Calculated properties

Bi2Pd3Se2 in C2/m
functional: PBE
a: 11.96 Å
b-axis lattice constant: 8.569 Å
cell parameter along the c axis: 8.535 Å
volumetric mass density: 9.361 g cm⁻³
mean NN distance: 2.593 Å
cell angle beta (conventional cell): 133.4 degrees
lab value: a = 11.74, b = 8.434, c = 8.416 Å (monoclinic parkerite-type, single crystal, 296 K, single-crystal XRD, on the paper's own axes)

ordered Ta0.5Nb0.5P2 in Cm
functional: PBEsol
volume per atom: 16 Å^3/atom

ordered Mg0.25Zn0.75S in R3m
functional: revTPSS
remark: doubtful: it includes the strain energy of another functional's geometry
formation enthalpy: -0.9 eV/atom

ordered Zn0.875Cd0.125S in P3m1, constrained to the MgZn7S8 lattice
functional: LDA
calculated bandgap: 2.2 eV

ordered Cd0.5Hg0.5S in R3m, +1% [11-20] uniaxial strain, lateral dimensions fixed
functional: PBE
strain energy per atom: 0.657 meV per atom
σ_uniaxial (tensile > 0): 0.792 GPa

TaV2W3 in Cmmm
functional: r2SCAN
remark: doubtful: the k-mesh, or the interpolation on it, may be too coarse
density of states within about 0.2 eV of the Fermi energy: 0.774 states/eV per atom

MoSSe, sheet
functional: PBEsol
remark: doubtful
IP: 5.3 eV

VTiO4 in Cmmm, under biaxial strain of +0.75% in the (100) plane
functional: PBE
a: 6.500 Å
b-axis lattice constant: 6.627 Å
cell parameter along the c axis: 2.928 Å
volumetric mass density: 4.287 g cm⁻³
mean NN distance: 1.944 Å
minimum first-shell distance around O: 1.940 Å

ordered Hg0.5Cd0.5S0.75Se0.25 in P3m1, under biaxial strain of -0.5% in the (11-20) plane
functional: Stillinger-Weber (force field)
volume per atom: 26 Å^3/atom

CoNiSi4 in C2/m, -4.5% biaxial strain in the (010) plane, other dimensions held
functional: PBE
mean NN distance: 2.232 Å
minimum first-shell distance around Si: 2.214 Å
distance from silicon to the furthest atom in its first coordination sphere: 2.643 Å

ordered PbZr0.5Ti0.5O3 in Cm
functional: PBEsol
frequency of the lowest Γ-point optical mode (negative values denote imaginary frequencies): 27.52 1/cm

SnGeSi in Imm2, -1.6% biaxial strain in the (100) plane
functional: r2SCAN
distance from tin to the furthest atom in its first coordination sphere: 2.741 Å
relative change in the (100) interplanar spacing: 0.872 %

Hg2Na in P6/mmm
functional: PBE
remark: without LO-TO splitting
maximum zone-center phonon frequency (no LO-TO splitting): 108 1/cm

MoCrC2 in P63/mmc, -3% biaxial strain in the (0001) plane
functional: PBEsol
strain energy per atom: 39.13 meV per atom
avg. in-plane stress (+ = tension): -23.84 GPa

PtSnTe4 in P2/m, under biaxial strain of -1% in the (010) plane
functional: LDA
strain energy per atom: 1.844 meV per atom
avg. in-plane stress (+ = tension): -1.198 GPa

GeCO4 in C2, at 7.5 GPa
functional: PET-OMAD-S (machine-learned potential)
volume per atom: 11 Å^3/atom

BaAl2SnO6 in P4/mmm, at 12 GPa
functional: PBEsol
volume per atom: 10 Å^3/atom

LuSe (lutetium monoselenide) in P6_3/mmc
functional: LDA
remark: doubtful
relative energy (rocksalt phase = 0): 46.84 meV per atom

TlMgLa2 in Fm-3m
functional: PBEsol
volumetric mass density: 7.053 g cm⁻³
mean NN distance: 3.383 Å
a: 7.814 Å
avg. NN distance at the La site (8 neighbors): 3.383 Å

WMoTe4, sheet, +0.8% biaxial strain in its plane
functional: PBE
CBM depth below vacuum: 3.8 eV

ordered Hf0.6Zr0.4STe in P3m1, under biaxial strain of +1.5% in the (0001) plane
functional: PBE+D3(BJ)
strain energy per atom: 3.929 meV per atom
avg. in-plane stress (+ = tension): 1.728 GPa

Sn6CSi3 in Cm
functional: r2SCAN
calculated bandgap: 0.0 eV

4H-GeC in P63mc, started as P63mc
functional: PBEsol
calculated bandgap: 2.1 eV

Zn2SbI in P3m1
functional: LDA
remark: doubtful
second-order elastic constant C44: 9.28 GPa
νH: 0.341

AlGa2N3 in P3m1
functional: LDA
second-order elastic constant C33: 429.9 GPa
second-order elastic constant C44: 98.63 GPa
νH: 0.264
empirical Vickers hardness estimate: 17.34 GPa
speed of sound (longitudinal, polycrystalline): 8.204 km s⁻¹
transverse sound velocity vt of the polycrystalline aggregate: 4.643 km s⁻¹

ordered Zr0.25Ti0.75O2 in P2/m, under biaxial strain of -1.5% in the (100) plane
functional: PET-OMAD-S (machine-learned potential)
volume per atom: 11 Å^3/atom

InSb (indium antimonide) in Cmcm
functional: PBE
remark: doubtful: it includes the strain energy of another functional's geometry
ΔE relative to P4/mmm: -100.5 meV per atom

4H-silicon carbide, (0001) in-plane biaxial strain of +3%, no out-of-plane cell relaxation
functional: GW (G₀W₀@PBEsol)
calculated bandgap: 2.8 eV
lab value: unstrained SiC (4H, P63mc): band gap = 3.25 eV (indirect)

NbCuLi2O4 in P-6m2
functional: PBE
density of states within about 0.2 eV of the Fermi energy: 0.286 states/eV per atom

ordered W0.6Mo0.4 in C2/m, under biaxial strain of +1% in the (010) plane
functional: EAM (force field)
volume per atom: 16 Å^3/atom

TaSi2 in Cmcm
functional: PBEsol
volume per atom: 15 Å^3/atom
lab value: TaSi2 (P6422): volume = 14.47 Å³/atom (diffraction)

AuAgK4SbAs in Cm
functional: HSE06@PBE
calculated minimum direct band gap: 1.768 eV